Simulation summary

According to DFT (PBEsol), Zr-site Hf (Hf_Zr) in tetragonal Ni2ZrSi2 [P4/nmm] (1-in-8 replacement) has a N(E) within ~0.4 eV of E_F of 0.479 states/eV per atom.
According to rev-vdW-DF2, a free-standing 2D crystal of rhombohedral Sc2CF2 [R-3m] (1 layer thick) has a formation energy of -2.57 eV/atom.
At the HSE06 hybrid DFT level, tetragonal CrCs4S4 [I-42m] shows a crystallographic density D_x of 3.499 g/cc, a mean NN distance of 2.770 Å, a lattice parameter a of 7.037 Å, a length of lattice vector c of 13.64 Å and a ⟨d_NN⟩ for S of 2.203 Å.
According to SevenNet-0+D3(BJ) (machine-learned potential), a free-standing 2D crystal of orthorhombic AsO2 [Pnma] (2 monolayers) has a cleavage energy of 0.81 J/m2.
According to optB88-vdW, a (100)-oriented orthorhombic GaPd2Sc2 surface [Immm] (thickness t = 8.5 Å) has a N(E) within ~0.2 eV of E_F of 0.793 states/eV per atom.
At the r2SCAN meta-GGA level, a (010)-oriented monoclinic AuScBaS3 surface [P21/m] (thickness t = 9.8 Å) shows an ionisation energy of 5.09 eV.
According to DFT-LDA, a neutral Ca-on-Mg antisite in CaMg2Zn9 [C2/m] (36-atom cell) has a N(E) within ~0.4 eV of E_F of 0.295 states/eV per atom.
According to HISS, Al4Zr2C5 [C2/m] has a N(E) within ~0.4 eV of E_F of 0.073 states/eV per atom.
According to r²SCAN+rVV10, a (010)-oriented monoclinic CdAuKS2 surface [P2/c] (thickness t = 5.3 Å) has a surface energy σ of 0.67 J/m2.
At the HSE06 hybrid DFT level, Cd substituting for Ag in Ag2NiGaF8 [Cmmm] (1 in 4) shows a N(E) within ~0.4 eV of E_F of 0.021 states/eV per atom, a spin polarization near the Fermi level of 29.31 %, a total spin magnetic moment of the cell of 3 μ_B and a maximum spin magnetic moment on a single atom of 1.795 μ_B.
According to HSE12, tetragonal Al2PSb [I-42d] has a calculated E_g of 2.01 eV.
At the MS0 level, Zr-site Hf (Hf_Zr) in hexagonal AlTa2ZrC2 [P63/mmc] (1-in-8 replacement) (remark: doubtful: it includes the strain energy of another functional's geometry) shows a substitution energy E_sub of -0.09 eV.
At the DFT-LDA level, a (0001)-cut slab of Sn3Ba (film thickness ~8 Å) (remark: doubtful) shows a vacuum work function of 3.50 eV.
According to HSE06 hybrid DFT, AgGaSeS [Pc] has a calculated E_g of 1.94 eV. When AgGaSeS (alloy, I-42d) is measured, the band gap is 2.33 eV (nanostructure, UV-vis absorption edge extrapolation).
According to mBEEF, a neutral Te vacancy in Zr3Te2 [I4/mmm] (25-atom cell) has a N(E) within ~0.4 eV of E_F of 0.735 states/eV per atom.
According to r²SCAN+D3(BJ), a free-standing 2D crystal of monoclinic SbNbSe4 [C2/m] (2 monolayers) has a cleavage energy of 0.31 J/m2.
At the optPBE-vdW level, Ta-site Sr (Sr_Ta) (site 1 of 2) in 6R-TaSe2 [R3m] (1-in-8 replacement) (remark: doubtful: it includes the strain energy of another functional's geometry) shows a substitution energy E_sub of 0.45 eV.
At the DFT (PBEsol) level, tetragonal RhIrLaAs2 [P4/nmm] shows a N(E) within ~0.2 eV of E_F of 0.679 states/eV per atom.
At the r²SCAN+SOC level, a (010)-oriented monoclinic Sn2Au2Sr surface [P21/m] (thickness t = 9.2 Å) shows a N(E) within ~0.2 eV of E_F of 0.477 states/eV per atom.
According to DFT (PBEsol), the (101) surface of ScCr2Ga4 [I4/mmm] (11.8 Å film) (remark: doubtful) has a net magnetization of 0.00 μB per atom.
At the HISS level, LiTlCl4 [C2/m] shows an electron band mass of 0.57 m_e.
At the rev-vdW-DF2 level, cubic Na2KSb [Fm-3m] shows a calculated direct gap E_g,dir of 0.804 eV. In the lab, Na2KSb (Fm-3m) shows a band gap of 1.0 eV.
At the r2SCAN meta-GGA level, neutral Ca on the Au site (Ca_Au) in tetragonal Au2CaGe2 [I4/mmm] (simulation box of 25 atoms) shows an average nearest-neighbor outward relaxation at the defect site of 0.232 Å and a maximum host-atom displacement Δr_max of 0.234 Å.
According to DFT (PBEsol), orthorhombic ZnHgSe2 [Pna21] has a bulk modulus of 57 GPa.